Simulation summary

r²SCAN+rVV10 predicts that MgAgAs (F4̄3m) has a formation energy of -0.37 eV/atom.

optB86b-vdW predicts that TaHSe2 (R3m) has a formation energy of -0.76 eV/atom.

GGA-PBEsol predicts that BaNi₂Zn₃In₆ (P6/mmm) has a formation energy of -0.28 eV/atom.

GGA-PBE predicts that Li₂CuSiP (Amm2) has a formation energy of -0.15 eV/atom.

r²SCAN+rVV10 gives baddeleyite-type niobium oxynitride (P2₁/c) a formation energy of -2.05 eV/atom.

r²SCAN+rVV10 gives Al₄CrO₅(OH)₅ (Cm) a formation energy of -2.41 eV/atom.

r²SCAN+rVV10 predicts that Th₂SbTe (Fm3̄m) has a formation energy of -1.14 eV/atom.

r²SCAN gives Ho2TiO5 (Pnma) a formation energy of -3.79 eV/atom.

r²SCAN gives PbGe₂O₅ (C2/c) a formation energy of -1.65 eV/atom.

GGA-PBEsol predicts that SrPtB (P-6m2) has a formation energy of -0.42 eV/atom.

r²SCAN+rVV10 gives NiTa2Te5 (Cmcm) a formation energy of -0.40 eV/atom.

r²SCAN gives AgS (P3₂) a formation energy of -0.04 eV/atom.

r²SCAN predicts that LiCaCd (Imma) has a formation energy of -0.25 eV/atom.

r²SCAN gives Ag2ZnF4 (I4/mmm) a formation energy of -1.74 eV/atom.

r²SCAN gives PrYCl6 (P-6) a formation energy of -2.64 eV/atom.

r²SCAN predicts that L12 PtCu₃ has a formation energy of -0.16 eV/atom. As measured, it has a formation enthalpy of -43.2 kJ/mol.

r²SCAN gives Bi₄SiTe₅ (I4/m) a formation energy of 0.06 eV/atom.

r²SCAN predicts that SrSb (P6₃/mmc) has a formation energy of -1.15 eV/atom.

GGA-PBEsol gives KW₂O₆ (Fm3̄m) a formation energy of -2.25 eV/atom.

HSE predicts that NaAgO₂ (C2/m) has a formation energy of -0.55 eV/atom.

r²SCAN+rVV10 gives Zn₂TeI₂ (I4̄m2) a formation energy of -0.61 eV/atom.

r²SCAN gives KPd2Se3 (P-3m1) a formation energy of -0.69 eV/atom.

r²SCAN+rVV10 predicts that Cs₂CuGeBr₂Cl₄ (I4/mmm) has a formation energy of -1.42 eV/atom.

r²SCAN+rVV10 gives HfZnAs₂ (P3m1) a formation energy of -0.62 eV/atom.

r²SCAN+rVV10 predicts that barium iodide (Fm3̄m) has a formation energy of -2.06 eV/atom. As measured, BaI2 (Pnma) has a formation enthalpy of -602 kJ/mol (298 K).

HSE predicts that CsCu₃O₂ (P3̄m1) has a formation energy of -0.79 eV/atom.

r²SCAN+rVV10 predicts that LiPH₂ (P4̄2₁m) has a formation energy of -0.24 eV/atom.

r²SCAN predicts that KTl₂ (P6₃/mmc) has a formation energy of -0.16 eV/atom.

GGA-PBEsol gives Sc₅Mo₄Ru₆ (I4/mmm) a formation energy of -0.33 eV/atom.

r²SCAN gives sodium pentazolate (Amm2) a formation energy of 0.12 eV/atom.

r²SCAN predicts that LiRhSi₄ (I4/mcm) has a formation energy of -0.28 eV/atom.

GGA-PBE gives Y3Si2 (P4/mbm) a formation energy of -0.73 eV/atom.